First-principles data

We ran HSE06@PBE on the (010) face of monoclinic AsGaInP (space group Cm, No. 8) (8.1 Å film) and found that its theoretical band gap is 1.76 eV.

We ran PET-OMat-S+D3(BJ) (machine-learned potential) on a 2D sheet of rhombohedral BiSbSeTe2 (space group R3m, No. 160) (2 layers) and found that its cleavage energy E_cl is 0.40 J m-2.

We ran PBE on the (11-20) face of LiNbO3-type GeO3Zn (space group R3c, No. 161) (10.2 Å film) and found that its electron affinity χ is 5.83 eV.

When a 2D sheet of rhombohedral ordered In0.5Ga0.5Se (space group R3m, No. 160) (3 layers) is calculated with PET-MAD-S 1.6+D3(BJ) (machine-learned potential), the cleavage energy E_cl is 0.29 J m-2.

When the (100) face of orthorhombic ordered Ta0.5Nb0.5N (space group Imm2, No. 44) (4.4 Å film) is calculated with MACE-MPA-0 (machine-learned potential), the surface energy is 2.65 J m-2.

We ran PBE+D3(BJ) on a sheet of Hf3ZrS8 (space group P-3m1) (2 layers) and found that its ionization energy is 6.33 eV.

We ran PET-OMat-S+D3(BJ) (machine-learned potential) on ZB AsGa and found that its mean atomic volume is 23.0 Å^3/atom. In experiments on it, the volume is 22.59 Å³/atom (diffraction).

When a neutral Cs-on-I antisite in CsI (space group Fm-3m) (32-atom cell) is calculated with PBEsol, the average outward relaxation of the first-neighbor shell around the defect is 0.272 Å and the maximum host-atom displacement is 0.272 Å.

When the neutral Vac_Ta defect in rhombohedral C2SiTa (space group R3m, No. 160) (28-atom cell, from the pure elements) is calculated with SevenNet-0 (machine-learned potential), the E_f is 4.78 eV.

When PbGeSi (space group Cm) is calculated with r2SCAN, the density of states within about 0.4 eV of the Fermi energy is 0.092 states/eV per atom.

We ran PBEsol on the (001) face of C49-Si2Ti (3.6 Å film) and found that its work function φ is 4.37 eV. As measured, Si2Ti (Fddd) has a work function of 3.95 eV.

We ran HSE06 on a neutral Se vacancy in cubic Na3SbSe4 (space group I-43m) (32-atom cell) and found that its theoretical largest E_g near the Fermi energy is 1.777 eV and its theoretical energy separation between the highest filled and lowest empty states is 1.777 eV.

We ran PBEsol on the neutral In_i defect in trigonal ordered In0.5Al0.5P (space group P3m1, No. 156) (36-atom cell) and found that its maximum host-atom displacement is 0.246 Å.

We ran PBE on rhombohedral Fe2O3 (space group R-3c, No. 167) and found that its lattice constant a is 4.772 Å, its unit-cell parameter c is 13.31 Å, its theoretical density is 6.061 g/cm^3, its nearest-neighbor distance averaged over all atoms is 1.895 Å and its closest atom–atom distance is 1.895 Å. In experiments on Fe2O3 (R-3c), a = 5.033, c = 13.749 Å (rhombohedral) and the density is 5.24 g/cm³ (α, mineral).

When a 2D sheet of ordered CdI1.5Cl0.5 is calculated with PBE, the electron affinity χ is 4.20 eV.

We ran PBEsol on the (100) face of MnP-type NiSi (space group Pnma, No. 62) (10.2 Å film) and found that its DOS at the Fermi level is 0.493 states/eV per atom.

When the neutral Vac_Y defect in trigonal Be2NbSi2Y (space group P-3m1, No. 164) (24-atom cell) is calculated with PBE, the density of states within about 0.4 eV of the Fermi energy is 0.327 states/eV per atom.

We ran PET-OMat-S (machine-learned potential) on the (11-20) face of hexagonal HfMoN2 (space group P-6m2, No. 187) (5.9 Å film) and found that its surface energy is 1.81 J m-2.

We ran r2SCAN on Th3B2C3 (space group P2/m) (remark: doubtful: it includes the strain energy of another functional's geometry) and found that its enthalpy of formation is -0.57 eV per atom.

We ran PET-OMat-S (machine-learned potential) on the (100) face of monoclinic Ni3Pt2 (space group C2/m, No. 12) (3.7 Å film) and found that its surface energy is 2.14 J m-2.

We ran HSE06@PBE on the (100) face of polar orthorhombic O2Zr (10.5 Å film) and found that its ionization energy is 8.50 eV.

We ran non-SCC DFTB+LJ (tight binding) on a 2D sheet of hexagonal BN (space group P-6m2, No. 187) (2 layers) and found that its theoretical band gap is 3.94 eV. When BN (P-6m2) is measured, the optical gap is 5.83 eV (film, 1 layer, UV-vis absorption).

We ran HSE06 on the (10-10) face of trigonal Mg2O3Zn (space group P-3m1, No. 164) (7.8 Å film) and found that its ionization energy is 4.97 eV.

When the (001) surface of rock-salt InP (space group Fm-3m) (13.6 Å film) is calculated with r2SCAN, the density of states within about 0.2 eV of the Fermi energy is 0.468 states/eV per atom.